TiCr<sub>3</sub>N<sub>4</sub> (Pm-3m); PBEsol (remark: not the ground state; doubtful: the cell and its end members may not have kept one structure); energy of mixing ΔE<sub>mix</sub> (reference states: TiN and CrN, both in space group Fm-3m): -22.79 meV/atom
ZnSnO<sub>3</sub> (R32); rigid-ion Morse (force field); G<sub>VRH</sub>: 75.63 GPa; Young's modulus (Voigt–Reuss–Hill average): 196.0 GPa; elastic stiffness constant C<sub>11</sub>: 268.8 GPa; elastic stiffness constant C<sub>12</sub>: 112.8 GPa; elastic stiffness constant C<sub>13</sub>: 97.70 GPa; elastic stiffness constant C<sub>33</sub>: 285.9 GPa
ZnAl<sub>2</sub>Se<sub>4</sub> (P-42m), -0.75% uniaxial strain along [110]; r2SCAN+rVV10; calculated direct band gap: 2.712 eV [observed: ZnAl2Se4 (I-4): band gap = 3.52 eV (at 13 K, by optical spectroscopy, on a single crystal)]
HfAuZn2 (Fm-3m); PBEsol; electron-phonon coupling parameter: 1.790; electron mean free path at 300 K: 1.684 nm
BeCuAgSnTe4 (I-4); PET-OMat-S (machine-learned potential); G<sub>VRH</sub>: 16.36 GPa; Young's modulus (Voigt–Reuss–Hill average): 43.79 GPa; highest zone-center phonon frequency of the computed cell: 438.6 cm⁻¹; energy of mixing ΔE<sub>mix</sub> (reference states: BeCu<sub>2</sub>SnTe<sub>4</sub> and BeAg<sub>2</sub>SnTe<sub>4</sub>, both in space group I-42m): 3.055 meV/atom; Poisson's ratio (Voigt–Reuss–Hill average): 0.338; polycrystalline P-wave velocity: 3.412 km s⁻¹
WAs<sub>2</sub> (C2/m), +3% uniaxial strain along [010], other dimensions held; OFR2; density of states within about 0.2 eV of the Fermi energy: 0.429 states/eV per atom; E(ε) − E(0): 10.21 meV/atom; uniaxial stress (tension positive): 6.283 GPa
TaTi<sub>3</sub>V<sub>2</sub>Cu<sub>2</sub> (Pmm2); SevenNet-0 (machine-learned potential); bulk elastic modulus: 146 GPa
Zn<sub>3</sub>S<sub>2</sub>Se (I-4m2), -1.5% biaxial strain in the (100) plane; PET-OMat-S (machine-learned potential); E(ε) − E(0): 3.807 meV/atom; avg. in-plane stress (+ = tension): -1.933 GPa
LaAu<sub>2</sub>Pb<sub>2</sub> (I4/mmm); PBEsol; lowest ω<sub>opt</sub>(Γ) (< 0 if imaginary): -46.28 cm⁻¹
Zr4CuZn (P4/mmm), on the lattice of Ti4CuZn; LDA; density of states within about 0.2 eV of the Fermi energy: 0.801 states/eV per atom
In<sub>3</sub>Al<sub>2</sub>P<sub>3</sub>Sb<sub>2</sub> (R3m); PET-OMat-S (machine-learned potential); volume: 27.8 A^3/atom
TiPt<sub>2</sub>Se<sub>4</sub>Te<sub>2</sub> (P-3m1), +2% uniaxial strain along [11-20]; r2SCAN+D3(BJ); density of states within about 0.2 eV of the Fermi energy: 0.305 states/eV per atom; spin polarization ratio near the Fermi energy: 65.34 %; highest spin moment of any atom: 0.293 μ_B; E(ε) − E(0): 3.019 meV/atom; uniaxial stress (tension positive): 2.079 GPa
B1 MgSe, -1.5% uniaxial strain along [111]; LDA; E(ε) − E(0): 1.681 meV/atom; uniaxial stress (tension positive): -1.687 GPa
CaLaInSn (F-43m); PBEsol; bulk resistivity at room temperature: 49.8 uOhm cm
ZrNbBi (I4/mmm); PBEsol; lowest ω<sub>opt</sub>(Γ) (< 0 if imaginary): 68.39 cm⁻¹
TiTaRuAl5 (P4/mmm); PBEsol; density of states within about 0.2 eV of the Fermi energy: 0.664 states/eV per atom; G<sub>VRH</sub>: 72.64 GPa; Young's modulus (Voigt–Reuss–Hill average): 186.6 GPa; elastic stiffness constant C<sub>11</sub>: 203.9 GPa; elastic stiffness constant C<sub>12</sub>: 146.3 GPa; elastic stiffness constant C<sub>13</sub>: 92.60 GPa
Ag<sub>4</sub>AuSn (C2); MS-B86bl; formation energy from the elements: -0.07 eV per atom
ReCoB<sub>2</sub> (Amm2); HSEsol; density of states within about 0.2 eV of the Fermi energy: 0.368 states/eV per atom; Fermi velocity averaged over the Fermi surface: 4.136 10⁵ m/s; G<sub>VRH</sub>: 165.4 GPa; Young's modulus (Voigt–Reuss–Hill average): 432.0 GPa; Poisson's ratio (Voigt–Reuss–Hill average): 0.306; polycrystalline P-wave velocity: 6.808 km s⁻¹
Y<sub>2</sub>RuSi (P4/mmm); LDA; density of states within about 0.2 eV of the Fermi energy: 0.430 states/eV per atom; Fermi velocity averaged over the Fermi surface: 5.497 10⁵ m/s
CsRbCaBrI<sub>3</sub> (Imm2), on the lattice of CsRbCaClI3; r2SCAN (remark: without LO-TO splitting); highest phonon wavenumber at q = 0 (without LO–TO splitting): 304 cm⁻¹
Pt3Cu (Cmmm); rSCAN; density of states within about 0.2 eV of the Fermi energy: 0.798 states/eV per atom
TlNbO4 (P2/c); SevenNet-l3i5 (machine-learned potential); formation energy from the elements: -1.77 eV per atom
Na2HgSiTe4 (I-42m); r2SCAN (remark: without LO-TO splitting); highest phonon wavenumber at q = 0 (without LO–TO splitting): 364 cm⁻¹
TiGeAs (P4/nmm); r2SCAN; density of states within about 0.2 eV of the Fermi energy: 0.366 states/eV per atom; Drude ħω_p (rms average over x, y and z): 4.708 eV; unscreened plasma energy in the basal plane: 5.546 eV; unscreened plasma frequency along c: 2.233 eV; ρ<sub>0λ</sub> averaged over transport directions: 14.89 10⁻¹⁶ Ω m²; ρ<sub>0λ</sub> within the basal plane: 10.99 10⁻¹⁶ Ω m²